Sc2MoO6 (I-42m, No. 121) by GW (G0W0@HSE06) => calculated band gap 5.27 eV
MgB2S4 (I4/m, No. 87) by SevenNet-l3i5 (machine-learned potential) => elastic constant C44 16.07 GPa, Poisson's ratio (Hill average) 0.211, longitudinal speed of sound in a polycrystal 4.976 km/s, transverse speed of sound in a polycrystal 3.013 km/s, elastic Debye temperature 383.2 K
L12 NbRu3, -2.4% strain applied along the [110] axis by SCAN => density of states within about 0.2 eV of the Fermi level 1.073 states/eV per atom, mean Fermi velocity 4.845 10⁵ m/s
ScPt6Zn (P4/mmm, No. 123) by DFT (r2SCAN) => energy of formation -0.76 eV per atom
Fe3Pt2Pd5 (P4/mmm, No. 123), lattice parameters set to Fe3Pt2Ni5 values by PBEsol+DMFT => largest lasting moment of a d shell in the paramagnet 2.381 μB, largest instantaneous moment of a d shell 2.681 μB
P4SO6 (P21/c, No. 14), P = 3 GPa by rMGGAC => mean electron mass 1.22 electron masses
Fe2NiB (I-4, No. 82), +0.5% strain applied along the [001] axis by DFT (PBEsol) => net moment 0.96 μB per atom
CsCuAs (C2/m, No. 12), -0.5% isotropic strain within the (100) plane by hybrid DFT (HSE06) => density of states within about 0.2 eV of the Fermi level 0.276 states/eV per atom
CaN6 (P21/m, No. 11) by PET-OMat-S (machine-learned potential) => energy of formation -0.23 eV per atom [experiment: CaN6 (orthorhombic, Fddd): formation enthalpy 14 kJ/mol]
B2PAs (R3m, No. 160), +1.2% isotropic strain within the (10-10) plane by hybrid DFT (HSE06) => mean electron mass 0.29 electron masses
BiAs2Te3 (P-3m1), +1.2% shear strain between [1-100] and [0001] by HSE06+D3(BJ) => calculated band gap 0.00 eV
RuFe2ZnC (P4/mmm), +3.6% uniaxial strain along [001] by DFT (PBEsol) => mean transverse strain -0.675 %
CaAs4 (P21/c, No. 14) by DFT (r2SCAN) => density 4.135 g/cm³, mean distance to the nearest neighbour 2.526 Å, lattice constant a 5.803 Å, lattice constant b 5.617 Å, lattice constant c 8.456 Å, β of the conventional cell 98.09 °
Sn2TaSe4Te2 (P3m1, No. 156) by hybrid DFT (HSE06) => density of states within about 0.2 eV of the Fermi level 0.250 states/eV per atom
oxammite (C2H10N2O5) by r2SCAN+D3(BJ) => volume 7.9 Å³ per atom [experiment: volume 8.12 Å³/atom (diffraction)]
SrPb3 (Pm-3m, No. 221) by DFT (PBEsol) => volume 30.1 Å³ per atom [experiment: SrPb3 (P4/mmm): volume 30.84 Å³/atom (diffraction)]
CaAg2SnSe4 (I-42m, No. 121), lattice parameters set to CaAg2SnS4 values by DFT (r2SCAN) (remark: doubtful) => hole mass (harmonic mean over directions) 0.564 m_e
Y8C2BiPb3 (Amm2, No. 38), (001) in-plane biaxial strain of +1.6%, no out-of-plane cell relaxation by DFT (PBEsol) => calculated band gap 0.00 eV
TaNb2VN4 (Pmm2, No. 25) by WC => lowest optical phonon at the zone centre (negative if imaginary) 184.2 cm⁻¹
body-centered tetragonal In by DFT (PBEsol) => density of states within about 0.2 eV of the Fermi level 0.439 states/eV per atom, mean Fermi velocity 15.30 10⁵ m/s
HfTiAu2 (C2/m), +3.6% uniaxial strain along [100], other dimensions held by HISS => density of states within about 0.2 eV of the Fermi level 0.305 states/eV per atom, spin polarisation near the Fermi level -6.80 %, largest spin moment on one atom 1.404 μB
NaIn2Br3 (Immm, No. 71), Imm2 ordering by DFT (PBEsol) => energy relative to the Immm order 0.000 meV/atom
In4C3 (R-3m) by DFT (PBEsol) => bulk modulus 107 GPa
C13H10N4Se5 (C2, No. 5) by r2SCAN+D3(BJ)-ATM => hole mass (harmonic mean over directions) 1.212 m_e